ZrGeO4 in Cmmm, +1.6% biaxial strain in the (010) plane | SevenNet-0 (machine-learned potential) | volume per atom 11.8 A^3/atom; vs lab value: unstrained ZrGeO4 (I41/a): volume = 10.41 Å³/atom (diffraction)
In2SeS in P3m1 | LDA | volume per atom 26.2 A^3/atom
In3GaSb2As2 in P3m1 | vdW-DF | volume per atom 33.8 A^3/atom
InB4P5 in R3m | HSE06 | volume per atom 13.9 A^3/atom
SeOF2 in P1, at 1 GPa | rVV10 | volume per atom 15.6 A^3/atom; vs lab value: SeOF2 (Pca21) at ambient pressure: volume = 16.44 Å³/atom (diffraction)
TiNbAl in P6_3/mmc | WC | volume per atom 16.4 A^3/atom
Y2InP in R-3m | SevenNet-l3i5 (machine-learned potential) | volume per atom 26.0 A^3/atom
HfV3P2 in I4mm | PBEsol | volume per atom 13.6 A^3/atom
Zr2NbMo3 in R-3m | LAK | volume per atom 19.6 A^3/atom
Sr2Sc2O5 in C2/m, at 10 GPa | r2SCAN | volume per atom 13.1 A^3/atom
LiCa2NS in P4/mmm | LDA | volume per atom 16.6 A^3/atom
CaSn3PbS5 in Imm2 | HSE06 | volume per atom 24.9 A^3/atom
ZnAl2SiO6 in R3 | r2SCAN | volume per atom 8.7 A^3/atom
ZnTe in P6_422 | SevenNet-0+D3(BJ) (machine-learned potential) | volume per atom 25.3 A^3/atom; vs lab value: ZnTe (F-43m): volume = 28.22 Å³/atom (diffraction)
SrAl2Po4 in I422 | PBEsol | volume per atom 34.4 A^3/atom
ScAg3As2O8 in C2/m, +3% uniaxial strain along [010] | MACE-MPA-0 (machine-learned potential) | volume per atom 14.3 A^3/atom
InGaAlN3 in P3m1, -2% biaxial strain in the (11-20) plane | PBEsol | volume per atom 12.1 A^3/atom
Mg2ZnP2 in P3m1 | PET-MAD-S 1.6 (machine-learned potential) | volume per atom 18.3 A^3/atom
TiAg in P4/mmm | PBEsol | volume per atom 16.3 A^3/atom; vs lab value: volume = 17.17 Å³/atom (diffraction)
Sr4AsBiO in I4mm | PBEsol | volume per atom 29.0 A^3/atom
LaAlTa2O8 in Cmmm | r2SCAN | volume per atom 12.5 A^3/atom
Ta4Mo in R-3m, +0.75% uniaxial strain along [11-20] | SevenNet-l3i5 (machine-learned potential) | volume per atom 17.8 A^3/atom
HfAu4Zn in P-1 | optPBE-vdW | volume per atom 18.2 A^3/atom
V2NSb in P6_3/mmc | MS-PBEl | volume per atom 13.5 A^3/atom